With PET-OMAD-S+D3(BJ) (machine-learned potential), we obtain for a sheet of I-Cu2WS4 [I-42m] (1 layer) a cleavage energy of 0.58 J/m2.

With GGA-PBEsol, we obtain for ZrPtSi [Pnma] a volume of 16.1 Å³/atom. In experiments on ZrPtSi (Pnma), the volume is 16.17 Å³/atom (295 K, diffraction).

With r²SCAN, we obtain for a Pb atom occupying a Li lattice site (next to 4 Bi and 4 Li) in cubic Li$_3$Bi (1 out of 24) (remark: doubtful) a calculated widest gap near the Fermi level of 0.239 eV. As measured, undoped Li3Bi (Fm-3m) has a band gap of 0.7 eV (thermal gap).

With LAK, we obtain for GeCSi$_6$ [R3] (remark: doubtful: it includes the strain energy of another functional's geometry) an energy of mixing from GeSi3 and CSi3 in the R-3 structure of 157.2 meV/atom.

With GGA-PBEsol, we obtain for Sb [Im-3m] a bulk modulus of 69 GPa. Experiment gives Sb (R-3m) a bulk modulus of 38.3 GPa (298 K, isothermal).

With GGA-PBEsol, we obtain for a thin film exposing the (11-20) face of TaSiC$_2$ (~10 Å thick, indexed on the ordered crystal's axes, outermost Ta replaced by Zr) a density of states within about 0.2 eV of the Fermi level of 0.318 states/eV per atom.

With GGA-PBE, we obtain for Zn substituting for Ga in AlScGaN3 [I4mm] (1 in 5) (remark: doubtful: it includes the strain energy of another functional's geometry) a substitution energy of 1.40 eV.

Calculations on ordered Ge$_{0.3}$Si$_{0.7}$ [Imm2] with r2SCAN0 yield a calculated widest gap near the Fermi level of 1.950 eV and a calculated gap between filled and empty levels of 1.950 eV. When Ge0.3Si0.7 (alloy, amorphous) is measured, the optical gap is 1.5 eV (film, hydrogenated amorphous alloy).

With r²SCAN, we obtain for O3-type NaCrS$_2$ a net moment of 0.75 μB/atom.

With GGA-PBE, we obtain for the (001) surface of rutile VO2 [P42/mnm] (4.2 Å film) a net moment of 0.11 μB/atom.

With SCAN, we obtain for a sheet of GeSb2SeTe3 [R3m] (2 layers) (remark: doubtful) a work function of 5.88 eV.

Calculations on a Sn atom occupying a Sb lattice site in ordered InP$_{0.5}$Sb$_{0.5}$ [R-3m] (25% Sn doping) with GGA-PBEsol yield a density of states within about 0.4 eV of the Fermi level of 0.432 states/eV per atom.

With LDA, we obtain for S substituting for I (next to 2 Cd) in CdMgBr2I2 [Pmm2] (1 in 8) (remark: doubtful: the moment doesn't fit the electron count, so bands are partly filled on this k-mesh) a calculated widest gap near the Fermi level of 1.961 eV and a calculated gap between filled and empty levels of 0.000 eV.

With vdW-DF-cx, we obtain for a neutral Si-on-C antisite (site 5 of 5) in Si6C5Ge [Cm] (24-atom cell) a density of states within about 0.4 eV of the Fermi level of 0.089 states/eV per atom.

With r²SCAN, we obtain for a Te atom occupying an As lattice site in ordered In$_{0.5}$Al$_{0.5}$Sb$_{0.5}$As$_{0.5}$ [P3m1] (11.1% Te doping) a lattice constant a of 4.345 Å, a lattice constant c of 7.183 Å, a mean distance from the doped site to its 4 nearest neighbours of 2.864 Å and a change in volume per atom of 2.101 %.

Calculations on ordered Ge$_{0.25}$Sn$_{0.75}$O$_2$ [P3] with MACE-MPA-0+D3(BJ) (machine-learned potential) yield an energy of formation of -1.52 eV/atom.

Calculations on ordered In$_{0.5}$Al$_{0.5}$N [R3m] with HSE06@PBE yield a calculated smallest direct gap of 1.929 eV. As measured, In0.5Al0.5N (alloy, wurtzite, P63mc) has an optical gap of 2.56 eV (film, sputtered on sapphire, degenerate n-type 10^20-10^21 cm-3, Burstein-Moss shifted).

With r2SCAN+rVV10, we obtain for a two-dimensional (2D) nanosheet of TiSeTe [P3m1] (number of layers: 1) a density of states within about 0.2 eV of the Fermi level of 0.387 states/eV per atom.

Calculations on Fe$_2$CoPd [P4/mmm] with SevenNet-0 (machine-learned potential) yield an energy of formation of 0.02 eV/atom.

Calculations on a two-dimensional (2D) nanosheet of CrCoS$_2$Br$_2$ with GGA-PBE yield a calculated band gap of 0.15 eV.

Calculations on a neutral W-on-Mo antisite in ordered Mo$_{0.5}$W$_{0.5}$O$_3$ [P4mm] (supercell size: 32 atoms) with r²SCAN yield a mean outward shift of the defect site's first shell of neighbours of 0.009 Å and a largest shift of a host atom of 0.016 Å.

Calculations on WSeTe [P6$_3$mc] with HSE06@PBE yield a calculated smallest direct gap of 1.874 eV.

Calculations on TaSTe [R3m] with PBE+D3(BJ) yield a density of states within about 0.2 eV of the Fermi level of 0.970 states/eV per atom and a mean Fermi velocity of 2.186 10⁵ m/s.

Calculations on MnAl(110) surface [P4/mmm] (3.9 Å thick film) with GGA-PBEsol yield a largest spin moment on one atom of 2.501 μB.

With GGA-PBE, we obtain for the neutral S vacancy in ordered CdS$_{0.25}$Se$_{0.5}$Te$_{0.25}$ [P3m1] (supercell size: 32 atoms) a mean outward shift of the defect site's first shell of neighbours of -0.068 Å and a largest shift of a host atom of 0.777 Å.

Calculations on ordered ZnS$_{0.5}$Se$_{0.5}$(11-20) surface [R3m] (3.9 Å thick film) with RPBE (remark: doubtful: it includes the strain energy of another functional's geometry) yield a surface energy of 0.12 J/m2.

With AM05, we obtain for ordered Ga$_{0.5}$Al$_{0.5}$B$_2$N$_3$ [P3m1] (remark: doubtful: it includes the strain energy of another functional's geometry) an energy of formation of -0.99 eV/atom.

Calculations on the neutral Sn vacancy in NiAs-type SnCu (supercell size: 32 atoms) with r²SCAN yield a mean outward shift of the defect site's first shell of neighbours of 0.057 Å and a largest shift of a host atom of 0.095 Å.

With GGA-PBEsol, we obtain for ordered In$_{0.5}$Ga$_{0.5}$As$_{0.75}$P$_{0.25}$ [Fmm2] an energy of formation of -0.24 eV/atom.

Calculations on ordered GeSn$_{0.5}$Si$_{1.5}$N$_4$ [Cm] with GGA-PBE yield an energy of formation of -0.25 eV/atom.

With PET-MAD-S 1.6 (machine-learned potential), we obtain for CGeSi$_4$(010) surface [Imm2] (5.4 Å thick film) a surface energy of 1.33 J/m2.

With GGA-PBE, we obtain for the neutral La vacancy in LaB$_4$C$_2$ [Amm2] (supercell size: 28 atoms) a mean outward shift of the defect site's first shell of neighbours of -0.016 Å and a largest shift of a host atom of 0.089 Å.